DFT results

## B2 ZnTi [Pm-3m, #221]
GGA-PBEsol results
K_0: 127 GPa

## SnPtS2Se2 [P3m1]
PBE+D3(BJ) results
average volume per atom: 21.9 A^3/atom

## CaPbHfTiO₆ [Pm, #6], at 6 GPa
r²SCAN results
remark: doubtful: the cells may differ in a second way, such as a distortion that only some of them made, so their differences needn't come from the stated change
maximum first-shell O–neighbour separation r_max: 2.192 Å
ΔV/V: -4.924 %

## HfCrN2 [P3m1], on the lattice of HfWN2
r²SCAN results
density of states within about 0.2 eV of the Fermi energy: 0.615 states/eV per atom
average electron speed at the Fermi level: 2.804 10⁵ m/s
degree of spin polarisation around E_F: -21.87 %
highest spin magnetic moment among all atomic sites: 3.064 μ_B

## Sr2ZrHfO6 [Amm2], at 2 GPa
AM05 results
directionally averaged hole effective mass (harmonic mean): 1.273 m₀

## Zn₄S₂SeTe [P3m1, #156]
LDA results
remark: without LO-TO splitting
highest-frequency Γ mode without LO–TO splitting: 341 cm⁻¹

## SnGeSe₄ [P-3m1, #164]
rVV10 results
average volume per atom: 25.2 A^3/atom

## MgNi₂O₃ [P-3m1, #164], under biaxial strain of -2% in the (0001) plane
PET-OMat-S (machine-learned potential) results
average volume per atom: 9.2 A^3/atom

## beta-Si₃N₄ [P6₃/m, #176]
r²SCAN results
directionally averaged hole effective mass (harmonic mean): 0.997 m₀

## RuNiGeSi [Pmn21], -3% uniaxial strain along [100]
MACE-MPA-0 (machine-learned potential) results
total energy per atom referenced to zero strain: 4.609 meV per atom
σ_uniaxial (tensile > 0): -3.728 GPa

## Sc₂InGaO₆ [R3, #146]
r²SCAN+D3(BJ) results
remark: doubtful
directionally averaged hole effective mass (harmonic mean): 2.242 m₀

## Sn2NF [Pmn21], -3% uniaxial strain along [100]
rev-vdW-DF2 results
remark: doubtful: the gap is so narrow that the bands may be inverted
average electron effective mass: 0.23 m₀

## Ga3AlB2N6 [Cm], at 2.5 GPa
HSE06@PBE results
computed minimum vertical band gap: 4.185 eV

## SrCaVO₄ [I4mm, #107]
GGA-PBE results
remark: doubtful: it includes the strain energy of another functional's geometry
heat of formation: -2.89 eV atom⁻¹

## HfWO5 [Pmma]
WC results
K_0: 209 GPa

## Ge [Cmcm, #63]
GGA-PBE results
average volume per atom: 25.8 A^3/atom
measured: Ge (Fd-3m): volume 22.63 Å³/atom (298 K, diffraction)

## Hf₃NbO₈ [P-4m2, #115], under biaxial strain of +0.8% in the (110) plane
r²SCAN results
cell length a: 3.566 Å
cell length c: 10.36 Å
mass density: 9.539 g/cm3
average nearest-neighbor distance ⟨d_NN⟩: 2.045 Å
shortest Nb nearest-neighbour distance: 2.033 Å
maximum first-shell Nb–neighbour separation r_max: 2.033 Å

## MnFePtPd [Cmmm, #65]
GGA-PBEsol results
remark: doubtful
mass density: 12.42 g/cm3

## YGe₂SbTe₅ [P3m1, #156]
HSE06@PBE results
computed minimum vertical band gap: 0.812 eV

## Sr2AlSbO6 [Fm-3m], +2.25% uniaxial strain along [110]
GGA-PBE results
directionally averaged hole effective mass (harmonic mean): 0.976 m₀
total energy per atom referenced to zero strain: 4.601 meV per atom
σ_uniaxial (tensile > 0): 5.554 GPa

## LaNbO₄ [P-4m2, #115]
GGA-PBEsol results
remark: doubtful
average electron effective mass: 0.64 m₀

## InGa₄AlN₆ [Cm, #8], under biaxial strain of +1% in the (010) plane
HSE06@PBE results
computed minimum vertical band gap: 2.614 eV

## TiNbRu2 [Pmma], +2% biaxial strain in the (001) plane
PET-OMAD-S (machine-learned potential) results
total energy per atom referenced to zero strain: 9.990 meV per atom
avg. in-plane stress (+ = tension): 5.254 GPa

## GaAl₇P₈ [R3m, #160], (11-20) biaxial strain, ε_∥ = +2%, ε_⊥ = 0
GGA-PBEsol results
remark: doubtful
average electron effective mass: 0.34 m₀

## SnS₂ [Pa-3, #205]
LDA (VWN) results
remark: doubtful: it includes the strain energy of another functional's geometry
total-energy difference E − E_Fd-3m: 191.4 meV per atom

## ilmenite-type MgGeO₃, -0.75% strain applied along the [11-20] axis
rigid-ion Morse (force field) results
average volume per atom: 9.9 A^3/atom
measured: unstrained MgGeO3 (R-3): volume 9.67 Å³/atom (diffraction)

## La₂RuAlO₆ [I4/m, #87], +2.4% uniaxial deformation along [001], cell otherwise fixed
GGA-PBE results
total magnetic moment per atom: 0.10 Bohr magnetons per atom

## NiPt [P-6m2, #187], +3.6% uniaxial deformation along [0001], cell otherwise fixed
GGA-PBEsol results
computed E_g: 0.00 eV
measured: unstrained Pt0.5Ni0.5 (alloy, disordered fcc, Fm-3m): band gap 0 eV (a metal, no gap)

## MnFePdNi₅ [P4/mmm, #123]
GGA-PBE results
average volume per atom: 11.9 A^3/atom

## IrPtGe2 [Pmc21], -2.4% biaxial strain in the (010) plane
MACE-MPA-0 (machine-learned potential) results
average volume per atom: 16.0 A^3/atom

## AlSe, sheet, +0.75% uniaxial strain along a shortest lattice vector
LDA results
CBM depth below vacuum: 3.58 eV

## MnFe₂Pt [P-6m2, #187]
WC results
remark: doubtful
heat of formation: 0.04 eV atom⁻¹